DFT results

HISS run on cobalt monoboride [Pnma, #62] finished: volume = 7.3 Å³/atom [observed: volume = 7.86 Å³/atom (diffraction)]
optPBE-vdW run on Cu4Ni [I4/m, #87], +1.2% biaxial strain in the (001) plane finished: volume = 11.9 Å³/atom
PET-OMat-S (machine-learned potential) run on Nb5Ni [P4/mmm] finished: volume = 17.1 Å³/atom [observed: Nb5Ni (Fd-3m): volume = 16.44 Å³/atom (diffraction)]
vdW-DF-C09 run on Cd2MgS3 [I-4m2, #119] finished: volume = 24.0 Å³/atom
PET-OMat-S (machine-learned potential) run on CaCdO2 [P4/mmm] finished: volume = 13.9 Å³/atom
r²SCAN run on Hf3MnO [Pm-3m, #221] (remark: doubtful) finished: volume = 16.8 Å³/atom
PET-OMAD-S (machine-learned potential) run on BS3Y [C2/m, #12], +0.75% biaxial strain in the (001) plane finished: volume = 17.7 Å³/atom
MACE-MPA-0 (machine-learned potential) run on FeTi4 [I4/m, #87], -0.8% biaxial strain in the (001) plane finished: volume = 15.1 Å³/atom